BaMnNi3ZnGaGeAs (P4/nmm) | r2SCAN meta-GGA (remark: the magnetic order is undecided) | net moment: 0.50 μB/atom
ZrTa2Zn (P4/nmm), NSP calculation | r2SCAN meta-GGA | density: 11.71 g/cm³ | cohesive energy: 5.82 eV/atom | states at Fermi level: 0.953 per eV per atom
Al2S3 (I-42d) | HSE06 hybrid DFT | calculated least direct gap: 4.80 eV; vs observed: Al2S3 (P61): band gap 4.1 eV
CaHfO (Cmcm) | r2SCAN meta-GGA | energy of formation: -2.10 eV/atom
PtGa2SiS6 (P-1) | r2SCAN+rVV10 | net moment: 0.00 μB/atom
V3BC2 (C2), temperature: 1600 | PET-MAD, by classical dynamics at 300 K | linear thermal expansion at 300 K in dynamics under a universal potential: 7.8 10⁻⁶/K
B1 BaS | r2SCAN+rVV10 | volume: 32.6 Å³/atom; vs observed: volume 32.58 Å³/atom (diffraction)
Ge2TcO6 (P21/c) | r2SCAN meta-GGA | density: 6.34 g/cm³ | energy above competing phases: 19 meV/atom | cohesive energy: 5.20 eV/atom
YIn3O6 (P21/m) | r2SCAN meta-GGA | volume: 12.4 Å³/atom
Rb2PdCr2Te2Se2 (Fmm2) | r2SCAN+rVV10 | net moment: 0.00 μB/atom
Cr2N(10-11) (P-31m) | r2SCAN meta-GGA | surface energy: 1.99 J/m2
MgMo2O7 (C2) | r2SCAN meta-GGA | shear modulus: 26 GPa | Young's modulus: 66 GPa